PBEsol run on LuYMg6 (space group P4/mmm) (remark: doubtful) finished: N(E) within ~0.2 eV of E_F = 0.873 states/eV per atom
LDA run on Cr₈Nb (space group I4/mmm, #139) finished: N(E) within ~0.2 eV of E_F = 0.678 states/eV per atom
LDA (VWN) run on HoMn₂ (space group Fd3̄m, #227) finished: N(E) within ~0.2 eV of E_F = 4.117 states/eV per atom, degree of spin polarisation around E_F = -76.81 %
mBEEF run on Br₃CsTa (space group P6₃/mmc, #194), with the lattice vectors of CsTaCl₃ (remark: doubtful: the k-mesh, or the interpolation on it, may be too coarse) finished: N(E) within ~0.2 eV of E_F = 0.304 states/eV per atom
HISS run on FeCo3 (space group P63/mmc) finished: N(E) within ~0.2 eV of E_F = 0.190 states/eV per atom, degree of spin polarisation around E_F = 22.93 %, largest atomic spin magnetic moment = 3.288 μ_B
rSCAN run on MoCuAl2 (space group P4/mmm), +2.4% biaxial strain in the (100) plane, other dimensions held finished: N(E) within ~0.2 eV of E_F = 0.674 states/eV per atom, mean carrier speed at the Fermi energy = 3.191 10⁵ m/s, strain energy per atom = 16.49 meV atom⁻¹, average in-plane normal stress (+ tensile, − compressive) = 7.534 GPa
PBEsol run on YPt2Ge2 (space group P4/nmm) finished: N(E) within ~0.2 eV of E_F = 0.517 states/eV per atom
r2SCAN run on InMg₂Rh₃ (space group P4/mmm, #123), with the lattice vectors of Rh₃Zn₂In finished: N(E) within ~0.2 eV of E_F = 0.341 states/eV per atom, Voigt–Reuss–Hill shear modulus = 90.93 GPa, modulus of elasticity (Hill average) = 235.5 GPa, elastic stiffness coefficient c11 = 282.9 GPa, elastic stiffness coefficient c12 = 143.6 GPa, elastic stiffness coefficient c13 = 144.4 GPa
MS1 run on Cr6InP (space group Pm-3) finished: N(E) within ~0.2 eV of E_F = 0.697 states/eV per atom
BLYP run on As₄Hf₃ (space group C2/m, #12) finished: N(E) within ~0.2 eV of E_F = 0.203 states/eV per atom
r2SCAN run on CoNi₃ (space group P6₃/mmc, #194), -2.4% biaxial strain parallel to (0001) finished: N(E) within ~0.2 eV of E_F = 1.146 states/eV per atom, degree of spin polarisation around E_F = -76.27 %, largest atomic spin magnetic moment = 2.056 μ_B, strain energy per atom = 18.94 meV atom⁻¹, average in-plane normal stress (+ tensile, − compressive) = -12.82 GPa; vs experimental value: unstrained CoNi3 (alloy, Fm-3m): ordered moment 1.9 μB (for Co, neutron diffuse scattering)
HSE06 run on B₄V₃ (space group Immm, #71) finished: N(E) within ~0.2 eV of E_F = 0.278 states/eV per atom
r2SCAN run on C₅V₄W (space group P3m1, #156) finished: N(E) within ~0.2 eV of E_F = 0.560 states/eV per atom
r2SCAN run on BCZr₂ (space group Cmcm, #63), with the lattice vectors of Zr₂BN finished: N(E) within ~0.2 eV of E_F = 0.328 states/eV per atom, Voigt–Reuss–Hill shear modulus = 157.2 GPa, modulus of elasticity (Hill average) = 387.1 GPa, Hill-averaged Poisson ratio = 0.231, v_L (polycrystal) = 8.246 km/s, aggregate shear-wave velocity V_S = 4.875 km/s
r2SCAN run on Ni₂W (space group Cmcm, #63), -1% biaxial strain parallel to (001) finished: N(E) within ~0.2 eV of E_F = 0.707 states/eV per atom, strain energy per atom = 4.511 meV atom⁻¹, average in-plane normal stress (+ tensile, − compressive) = -5.836 GPa
vdW-DF-C09 run on CdPtRhSc (space group F4̄3m, #216) finished: N(E) within ~0.2 eV of E_F = 0.542 states/eV per atom, mean carrier speed at the Fermi energy = 3.892 10⁵ m/s
MS2 run on GePd₂ (space group I4/mmm, #139) finished: N(E) within ~0.2 eV of E_F = 0.292 states/eV per atom, mean carrier speed at the Fermi energy = 9.168 10⁵ m/s, energy relative to the P6̄2m phase = 132.9 meV atom⁻¹
HSE06 run on AlBiTe (space group Cmc2₁, #36) finished: N(E) within ~0.2 eV of E_F = 0.173 states/eV per atom
PBEsol run on AuCu₃InPd (space group P3m1, #156) finished: N(E) within ~0.2 eV of E_F = 0.335 states/eV per atom
r2SCAN run on Ge₃IrNi₅ (space group Amm2, #38) finished: N(E) within ~0.2 eV of E_F = 0.347 states/eV per atom, Voigt–Reuss–Hill shear modulus = 73.01 GPa, modulus of elasticity (Hill average) = 195.8 GPa, Hill-averaged Poisson ratio = 0.341, v_L (polycrystal) = 5.315 km/s, aggregate shear-wave velocity V_S = 2.610 km/s
PBEsol run on Co₃Ni (space group P6̄m2, #187), +1% biaxial strain parallel to (0001) finished: N(E) within ~0.2 eV of E_F = 0.974 states/eV per atom, mean carrier speed at the Fermi energy = 3.016 10⁵ m/s, degree of spin polarisation around E_F = -67.36 %, largest atomic spin magnetic moment = 1.695 μ_B
r2SCAN run on Ba₂IrS₆ (space group Fm3̄m, #225) finished: N(E) within ~0.2 eV of E_F = 1.183 states/eV per atom
LAK run on Ba2RuZnO6 (space group Fm-3m) (remark: not the ground state) finished: N(E) within ~0.2 eV of E_F = 0.510 states/eV per atom, degree of spin polarisation around E_F = 100 %, largest atomic spin magnetic moment = 1.521 μ_B
SOGGA run on Cu2MoI6 (space group R-3) finished: N(E) within ~0.2 eV of E_F = 0.575 states/eV per atom, degree of spin polarisation around E_F = 88.38 %, largest atomic spin magnetic moment = 1.842 μ_B
PBEsol+U run on O₆Pt₃Re (space group Cmmm, #65), with the lattice vectors of MnPt₃O₆ finished: N(E) within ~0.2 eV of E_F = 0.546 states/eV per atom
vdW-DF2 run on Ag3Ni3Al (space group R3m) finished: N(E) within ~0.2 eV of E_F = 0.649 states/eV per atom, degree of spin polarisation around E_F = -9.39 %, largest atomic spin magnetic moment = 0.202 μ_B
PBEsol run on SrLaAu4Sn4 (space group P4mm) (remark: doubtful: the k-mesh, or the interpolation on it, may be too coarse) finished: N(E) within ~0.2 eV of E_F = 0.381 states/eV per atom
GAM run on Cr₂Ru (space group Fd3̄m, #227), pressurized to 4.5 GPa finished: N(E) within ~0.2 eV of E_F = 0.820 states/eV per atom
PBEsol run on CoNiPt (space group P3m1, #156), +3% biaxial strain parallel to (112̄0) finished: N(E) within ~0.2 eV of E_F = 1.239 states/eV per atom, mean carrier speed at the Fermi energy = 3.120 10⁵ m/s, degree of spin polarisation around E_F = -71.17 %, largest atomic spin magnetic moment = 1.860 μ_B, average in-plane normal stress (+ tensile, − compressive) = 12.56 GPa
r2SCAN run on Cu₃MnTe₄ (space group P4̄3m, #215) finished: N(E) within ~0.2 eV of E_F = 0.561 states/eV per atom, degree of spin polarisation around E_F = 10.52 %, largest atomic spin magnetic moment = 3.887 μ_B
LDA run on CrIr₂Ru (space group P4/mmm, #123), with the lattice vectors of NbRuIr₂ finished: N(E) within ~0.2 eV of E_F = 1.018 states/eV per atom, mean carrier speed at the Fermi energy = 4.539 10⁵ m/s, degree of spin polarisation around E_F = 26.35 %, largest atomic spin magnetic moment = 1.419 μ_B
BLYP run on FeW₄ (space group I4/m, #87), with the lattice vectors of Cr₄Fe finished: N(E) within ~0.2 eV of E_F = 0.749 states/eV per atom, degree of spin polarisation around E_F = 9.23 %, largest atomic spin magnetic moment = 0.949 μ_B